Simulation summary

r²SCAN+U gives perovskite calcium manganite [Pnma] a formation energy of -2.5 eV per atom. Measurements on it find a formation enthalpy of -1238 kJ/mol (powder).

r2SCAN predicts that the yttrium indium nitride YInN2 [Pmma] has a formation energy of -0.9 eV per atom.

r2SCAN predicts that the barium zinc germanide Ba2Zn6Ge3 [P-62m] has a formation energy of -0.4 eV per atom.

r2SCAN predicts that La2SnTe [I41/amd] has a formation energy of -1.4 eV per atom.